First-principles data

Within DFT-r2SCAN, cubic Li3Te in Pm-3m is found to have a V/N of 18 A^3/atom. Within r2SCAN+D3(BJ), cubic ZnCu3O4 in Pm-3m is found to have a V/N of 9 A^3/atom. Pd2Ag2Zn in I4/mmm was studied in vdW-DF3-opt1, where its V/N equals 15 A^3/atom. Within vdW-DF3-opt1, AlSiCN in P3m1 (+3% biaxial strain in the (11-20) plane) is found to have a V/N of 11 A^3/atom. Within HSE12+SOC, cubic MgHfPd2 in Fm-3m is found to have a V/N of 17 A^3/atom. CoNi3 in R-3m (+2.4% biaxial strain in the (0001) plane) was studied in DFT-r2SCAN, where its V/N equals 11 A^3/atom. Within DFT-r2SCAN, trigonal Zr3C2 in P-3m1 (+1.5% (11-20) biaxial strain) is found to have a V/N of 16 A^3/atom. monoclinic ScInAl2N4 in P2/m was studied in MS2, where its V/N equals 10 A^3/atom. monoclinic WMoSiGe3 in Cm (+1% [100] uniaxial strain) was studied in DFT-PBEsol, where its V/N equals 15 A^3/atom. LiCdSBr in P3m1 was studied in PET-OMat-S (machine-learned potential), where its V/N equals 26 A^3/atom. hexagonal Ag5Sn in P-62m (+2% (0001) biaxial strain) was studied in DFT-r2SCAN, where its V/N equals 19 A^3/atom. In the lab, unstrained AgAlSe2 (I-42d) shows a volume of 23.83 Å³/atom (diffraction). Within DFT (LDA), AgAlSe2 in P3m1 (-1.5% biaxial strain in the (0001) plane) is found to have a V/N of 20 A^3/atom.